Calculated properties

Rb4RuO4 (space group C2/m, no. 12), +1.12% shear strain between [100] and [010] | vdW-DF-cx | highest spin moment of any atom: 1.234 μB
EuY2O4I (space group P4/mmm, no. 123), on the lattice of EuSb2O4I | GGA-PBEsol | highest spin moment of any atom: 6.046 μB
manganese selenogallate (space group I-4, no. 82), -2.4% biaxial strain in the (001) plane | DFT-LDA | highest spin moment of any atom: 3.936 μB | E_strained − E_unstrained: 4.674 meV per atom | mean in-plane normal stress in the tension-positive convention: -1.368 GPa; vs expt.: unstrained MnGa2Se4 (I-4): ordered moment 4.8 μB (for Mn, neutron powder diffraction at 4.2 and 3 K)
manganous sulfide (space group Cmc2_1, no. 36) | HSE06 hybrid DFT | highest spin moment of any atom: 4.445 μB; vs expt.: MnS (α, Fm-3m): ordered moment 5 μB (for Mn, low temperature, neutron diffraction)